{"compound": "ordered MgSe₀.₇₅Te₀.₂₅", "space_group": "Cm", "system": "-0.5% axial strain in the [010] direction", "method": "r²SCAN", "average volume per atom [A^3/atom]": 28.0}
{"compound": "In₃Ru", "space_group": "P4₂/mnm", "system": "biaxially strained by +2% in the (110) plane", "method": "GGA-PBEsol", "average volume per atom [A^3/atom]": 22.6}
{"compound": "Sn₂InAu", "space_group": "P4/mmm", "method": "GGA-PBEsol", "average volume per atom [A^3/atom]": 23.7}
{"compound": "ordered ScIn₀.₅Ga₀.₅O₃", "space_group": "P3̄m1", "system": "-3% axial strain in the [0001] direction", "method": "SG4", "average volume per atom [A^3/atom]": 12.0}
{"compound": "TaCrBa₂SO₅", "space_group": "I4mm", "method": "OFR2", "remark": "not the ground state", "average volume per atom [A^3/atom]": 14.5}
{"compound": "Ge₆STe₅", "space_group": "P3̄m1", "method": "r²SCAN+rVV10+SOC", "average volume per atom [A^3/atom]": 25.0}
{"compound": "PbBi2HfO6", "space_group": "R3", "method": "AM05", "average volume per atom [A^3/atom]": 15.7}
{"compound": "TiNi2Al", "space_group": "P4/mmm", "method": "GGA-PBEsol", "average volume per atom [A^3/atom]": 12.6}
{"compound": "SrO₂", "space_group": "Cmcm", "method": "GGA-PBEsol", "average volume per atom [A^3/atom]": 17.1, "observed": "SrO2 (I4/mmm): volume = 13.76 Å³/atom (diffraction)"}
{"compound": "Hg₃Cd₃Se₂TeS₃", "space_group": "Cm", "method": "Stillinger-Weber (force field)", "average volume per atom [A^3/atom]": 27.2}
{"compound": "full-Heusler AlCo₂Mn", "system": "biaxially strained by +2.4% in the (111) plane", "method": "GGA-PBEsol", "average volume per atom [A^3/atom]": 11.5}
{"compound": "V₂TaSiC₄", "space_group": "P3m1", "system": "biaxially strained by +2% in the (101̄0) plane", "method": "GGA-PBEsol", "average volume per atom [A^3/atom]": 11.9}
{"compound": "ordered Fr₃SeI₀.₅Br₀.₅", "space_group": "P6̄m2", "method": "HSE", "average volume per atom [A^3/atom]": 61.0}
{"compound": "GaNb₄GeC₂", "space_group": "P6̄m2", "method": "PET-OMat-S (machine-learned potential)", "average volume per atom [A^3/atom]": 14.7}
{"compound": "AgAl4", "space_group": "R-3m", "system": "-1% uniaxial strain along [11-20]", "method": "HSE", "average volume per atom [A^3/atom]": 16.4}
{"compound": "K₅H₄Br", "space_group": "Immm", "method": "PET-MAD-S 1.6+D3(BJ) (machine-learned potential)", "average volume per atom [A^3/atom]": 25.5}
{"compound": "PtLaAs", "space_group": "P6₃/mmc", "method": "r²SCAN+SOC", "average volume per atom [A^3/atom]": 22.5}
{"compound": "ordered Ba₀.₅Sr₀.₅InO₃", "space_group": "Fm3̄m", "method": "TPSS", "average volume per atom [A^3/atom]": 15.0}
{"compound": "ordered NaCuS₀.₅Se₀.₅", "space_group": "Amm2", "method": "r²SCAN", "average volume per atom [A^3/atom]": 22.8}
{"compound": "ilmenite-type NbNaO₃", "space_group": "R3̄", "method": "HSE", "average volume per atom [A^3/atom]": 12.9, "observed": "volume = 12.83 Å³/atom (diffraction)"}
{"compound": "NiAu₂Ba", "space_group": "R3̄m", "method": "MS-B86bl", "average volume per atom [A^3/atom]": 24.2}
{"compound": "V₂ZnO₆", "space_group": "Amm2", "method": "r²SCAN+D3(BJ)", "average volume per atom [A^3/atom]": 14.7, "observed": "V2ZnO6 (C2): volume = 11.07 Å³/atom (diffraction)"}
{"compound": "Ti₂NbHfN₄", "space_group": "Cmmm", "method": "TM", "average volume per atom [A^3/atom]": 10.4}
{"compound": "RhLaP", "space_group": "P6̄m2", "method": "GGA-PBEsol", "average volume per atom [A^3/atom]": 20.1}
{"compound": "Mn4FeNi3", "space_group": "Fmm2", "method": "MEAM (force field)", "average volume per atom [A^3/atom]": 11.8}
{"compound": "Al₃NiAg₂", "space_group": "P4/mmm", "method": "r²SCAN", "average volume per atom [A^3/atom]": 14.6}
{"compound": "AuTa", "space_group": "P4/nmm", "method": "HSE", "average volume per atom [A^3/atom]": 17.5}
{"compound": "FeB₄", "space_group": "Immm", "method": "PET-OMat-S (machine-learned potential)", "average volume per atom [A^3/atom]": 7.3, "observed": "FeB4 (Pnnm): volume = 7.28 Å³/atom (diffraction)"}
{"compound": "CuNdP₂", "space_group": "I4̄m2", "method": "r²SCAN", "average volume per atom [A^3/atom]": 18.5}
{"compound": "Ag₄NaCl₅", "space_group": "I4/mmm", "system": "+1.5% axial strain in the [001] direction", "method": "GGA-PBEsol", "average volume per atom [A^3/atom]": 20.6}
{"compound": "Hf₂PSe₂", "space_group": "R3̄m", "method": "LDA", "average volume per atom [A^3/atom]": 20.5}
{"compound": "ZnIr₂V", "space_group": "P4/mmm", "system": "8 GPa", "method": "AM05", "average volume per atom [A^3/atom]": 13.1}